Within r2SCAN, Ag<sub>2</sub>CuIn in P3m1 (at 12 GPa) is found to have a volume of 15.8 Å³/atom. Within PBEsol, YZr<sub>4</sub>Mn<sub>5</sub> in P4/mmm is found to have a volume of 16.4 Å³/atom. ScNbRuIn in P4mm was studied in BEEF-vdW, where its volume equals 19.0 Å³/atom. Within HISS, Ta<sub>2</sub>TiMoSi<sub>4</sub> in Pmm2 (+0.5% uniaxial strain along [010]) is found to have a volume of 15.0 Å³/atom. NiPdSi<sub>2</sub>O<sub>8</sub> in Imm2 was studied in r2SCAN, where its volume equals 8.7 Å³/atom. Within PET-MAD-S 1.6 (machine-learned potential), Cs<sub>2</sub>SnCl<sub>2</sub>At<sub>2</sub> in I4/mmm (at 1 GPa) is found to have a volume of 41.5 Å³/atom. MgZn<sub>5</sub>S<sub>4</sub>Se<sub>2</sub> in P3m1 (at 1 GPa) was studied in HSE06, where its volume equals 21.2 Å³/atom. In experiments on unstrained La2IrIn8 (P4/mmm), the volume is 24.79 Å³/atom (293 K, diffraction). Within PBEsol, La2IrIn8 in P4/mmm (-2% uniaxial strain along [110]) is found to have a volume of 24.3 Å³/atom. TaPd in P4/nmm (-1% uniaxial strain along [100]) was studied in r2SCAN, where its volume equals 16.4 Å³/atom. Ti<sub>2</sub>Ag in I4/mmm (+0.75% uniaxial strain along [100]) was studied in PBEsol, where its volume equals 16.6 Å³/atom. Nb<sub>2</sub>Ru<sub>3</sub>Sn<sub>2</sub> in R3m was studied in PBEsol, where its volume equals 17.2 Å³/atom. CrRhPtPd in P4mm was studied in r2SCAN, where its volume equals 14.2 Å³/atom. In the lab, C5H12O4 (I-4) at ambient pressure shows a volume of 7.49 Å³/atom (15 K, diffraction). Within SevenNet-l3i5+D3(BJ) (machine-learned potential), pentaerythritol (C<sub>5</sub>H<sub>12</sub>O<sub>4</sub>) (at 4 GPa) is found to have a volume of 6.5 Å³/atom. Within PBEsol, LaNiNb<sub>2</sub>O<sub>7</sub>F in P4/mmm is found to have a volume of 14.2 Å³/atom. Within GFN1-xTB (tight binding), Ge<sub>7</sub>Si in P-4m2 (+2% uniaxial strain along [100]) is found to have a volume of 24.3 Å³/atom. Ta<sub>2</sub>Sn<sub>3</sub>S<sub>3</sub>Se<sub>7</sub> in P3m1 was studied in rev-vdW-DF2, where its volume equals 23.6 Å³/atom.